DFT results

Formula  Symmetry  Case  observed  Theory  Result
TaSi4C5  No. 160  -  -  GGA-PBEsol  crystallographic density D_x 5.300 g/cc; average nearest-neighbour interatomic distance 1.912 angstrom; a 3.122 angstrom; ⟨d_NN⟩ (Ta site, 4-fold coordination) 2.063 angstrom
V2Pb2O6F  No. 1  -  -  PBE+U  maximum spin magnetic moment on a single atom 1.030 Bohr magnetons
Zn2SSe  No. 115  -  -  GGA-PBEsol  energy relative to the P3m1 phase -3.66 meV per atom
AlPS4 (aluminium thiophosphate)  No. 112  +1% equibiaxial strain in (001)  unstrained AlPS4 (P222): volume = 23.99 Å³/atom (diffraction)  rev-vdW-DF2  cell volume per atom 24.3 A^3/atom